Computed values

C3Ge7Si4 [R3m], neutral Vac_Si center (site 4 of 4), 42-atom supercell | DFT (PBEsol) | average DOS within approximately ±0.4 eV of the Fermi level: 0.165 states/eV per atom
Ge7Ir5 [I4mm], Ru_Ir center (5-fold site), substituted fraction x = 1/15 | vdW-DF-cx | average DOS within approximately ±0.4 eV of the Fermi level: 0.405 states/eV per atom
AuBa2 [I4/mmm], neutral Ba_i center, 27-atom supercell | DFT (PBEsol) | average DOS within approximately ±0.4 eV of the Fermi level: 0.902 states/eV per atom
TiMo3S5Se3 [Cm], In substituting for Mo (site 3 of 3), 1 in 6 | rev-vdW-DF2 | average DOS within approximately ±0.4 eV of the Fermi level: 0.339 states/eV per atom
Ge2Si3C3 [Amm2] | r2SCAN meta-GGA | average DOS within approximately ±0.4 eV of the Fermi level: 0.106 states/eV per atom
NbS [P3m1], F_S center, substituted fraction x = 1/18 | HISS | average DOS within approximately ±0.4 eV of the Fermi level: 0.479 states/eV per atom
AgAlCuTi [P4mm], neutral Al_Ag center, 32-atom supercell | r2SCAN meta-GGA | average DOS within approximately ±0.4 eV of the Fermi level: 0.598 states/eV per atom
Cu4LaP3 [P4/mmm], neutral P_Cu center, 32-atom supercell | DFT (PBEsol) | average DOS within approximately ±0.4 eV of the Fermi level: 0.298 states/eV per atom
MgPd6Sc [P4/mmm], neutral Vac_Mg center, 32-atom supercell | HSE06 hybrid DFT | average DOS within approximately ±0.4 eV of the Fermi level: 0.592 states/eV per atom
Sn2Si4C3Ge3 [P1] | r2SCAN meta-GGA | average DOS within approximately ±0.4 eV of the Fermi level: 0.178 states/eV per atom
B3Ba4N6Sr [Im-3m], Ca_Ba center, substituted fraction x = 1/8 | DFT (PBEsol) | average DOS within approximately ±0.4 eV of the Fermi level: 0.430 states/eV per atom
Au2Sn2Zn3 [P63/mmc], Cd_Au center (11-fold site), substituted fraction x = 1/12 | vdW-DF3-opt2 | average DOS within approximately ±0.4 eV of the Fermi level: 0.335 states/eV per atom
Al2FeMnRh4 [P4/mmm], Co_Mn center, substituted fraction x = 1/4 | r²SCAN+rVV10 | average DOS within approximately ±0.4 eV of the Fermi level: 0.232 states/eV per atom | DOS spin polarization near EF: 18.93 % | M_tot per cell: 34.1 μB | largest atomic spin magnetic moment: 3.898 μB
Ti2RhCuAl8 [P4/mmm], Hg substituting for Al (next to 5 Al, 2 Rh and 2 Ti), 1 in 16 | DFT (PBEsol) | average DOS within approximately ±0.4 eV of the Fermi level: 0.543 states/eV per atom
PdPtRhTi [P-1] | HSE06 hybrid DFT | average DOS within approximately ±0.4 eV of the Fermi level: 0.514 states/eV per atom
CaLa2Zn3 [P4/mmm], neutral Vac_Zn center (next to 8 La), 24-atom supercell | DFT (PBEsol) | average DOS within approximately ±0.4 eV of the Fermi level: 0.876 states/eV per atom
AlIn2Sb3 [Cmc21], Ge_Al center, substituted fraction x = 1/4 | DFT (PBEsol) | average DOS within approximately ±0.4 eV of the Fermi level: 0.361 states/eV per atom
MnNb5Ni2Ta4 [C2/m] | BEEF-vdW | average DOS within approximately ±0.4 eV of the Fermi level: 1.087 states/eV per atom
L12 InPt3 | r²SCAN+SOC | average DOS within approximately ±0.4 eV of the Fermi level: 0.666 states/eV per atom
S6SnTaTi [Cm], neutral Vac_S center (next to 1 Ta and 2 Ti), 27-atom supercell | vdW-DF-cx | average DOS within approximately ±0.4 eV of the Fermi level: 0.379 states/eV per atom
Hf2TaSSe5 [P3m1], neutral Se vacancy (site 5 of 5), 36-atom cell | optB88-vdW | average DOS within approximately ±0.4 eV of the Fermi level: 0.386 states/eV per atom
Ge3Sn2 [C2], Si_Sn center (next to 2 Ge and 2 Sn), substituted fraction x = 1/12 | r2SCAN meta-GGA | average DOS within approximately ±0.4 eV of the Fermi level: 0.033 states/eV per atom
C2Mo2Ta [P4/mbm] | HSE06 hybrid DFT | average DOS within approximately ±0.4 eV of the Fermi level: 0.451 states/eV per atom
InMnV6 [Pm-3], neutral Va_V center, 32-atom supercell | r²SCAN+rVV10 | average DOS within approximately ±0.4 eV of the Fermi level: 1.027 states/eV per atom
AgPd5Cd2 [I4/mmm] | DFT (PBEsol) | average DOS within approximately ±0.4 eV of the Fermi level: 0.633 states/eV per atom
Ge6Si5C3 [Cm], neutral C-on-Ge antisite (site 3 of 6), 28-atom cell | r²SCAN+SOC | average DOS within approximately ±0.4 eV of the Fermi level: 0.050 states/eV per atom
Heusler-type Mn3Si | r2SCAN meta-GGA (remark: doubtful: the cells may be in different spin or electronic states, so their differences needn't come from the stated change) | average DOS within approximately ±0.4 eV of the Fermi level: 0.595 states/eV per atom | DOS spin polarization near EF: -43.65 % | largest atomic spin magnetic moment: 1.653 μB [measured: ordered moment 0.19 μB (single crystal, for Mn, single-crystal neutron diffraction)]
NiSi4Ti2Zr [Pm], W_Zr center, substituted fraction x = 1/4 | DFT (PBEsol) (remark: doubtful: the average over energy may be far from the value at the Fermi level itself, and can even change the other way) | average DOS within approximately ±0.4 eV of the Fermi level: 0.542 states/eV per atom
HfSeTe3Zr [Cm], I_Te center (site 2 of 3), substituted fraction x = 1/18 | rVV10 | average DOS within approximately ±0.4 eV of the Fermi level: 0.314 states/eV per atom
C4Nb2SiTi [P3m1], neutral Vac_C center (next to 4 Nb), 32-atom supercell | MN15-L | average DOS within approximately ±0.4 eV of the Fermi level: 0.335 states/eV per atom
Ta4Nb3W [P4/mmm], neutral W vacancy, 32-atom cell | r2SCAN meta-GGA | average DOS within approximately ±0.4 eV of the Fermi level: 1.209 states/eV per atom
Fe8Ga [I4/mmm] | r²SCAN+rVV10 | average DOS within approximately ±0.4 eV of the Fermi level: 0.641 states/eV per atom | DOS spin polarization near EF: -45.81 % | largest atomic spin magnetic moment: 2.757 μB